Calculated properties

Ga2Ru [P4/mmm]
functional: WC
remark: doubtful: it includes the strain energy of another functional's geometry
enthalpy of formation: -0.21 eV per atom
observed: Ga2Ru (Fddd): formation enthalpy = -123 kJ/mol, or -0.425 eV per atom (give or take 0.017, by direct synthesis calorimetry)

Ti2NbS2Se4 [P3m1]
functional: LDA
remark: doubtful: it includes the strain energy of another functional's geometry
enthalpy of formation: -1.12 eV per atom

AuPd2V [R-3m]
functional: HSE06
enthalpy of formation: -0.17 eV per atom

PtNiZr2 [Pmc2_1]
functional: LDA
remark: doubtful: it includes the strain energy of another functional's geometry
enthalpy of formation: -0.77 eV per atom

Ba4Ir4Ga2SiGe [I4mm]
functional: r2SCAN
enthalpy of formation: -0.64 eV per atom

Ga2InNAsP [Pm], ordered Pm structure with 56% unlike-atom pairs
functional: LDA
remark: doubtful: it includes the strain energy of another functional's geometry
enthalpy of formation: -0.31 eV per atom

SnAl2SrBa2O9 [P-3m1]
functional: r2SCAN
enthalpy of formation: -2.70 eV per atom

SnRaLiNaSe4 [I-4]
functional: PBEsol
enthalpy of formation: -1.12 eV per atom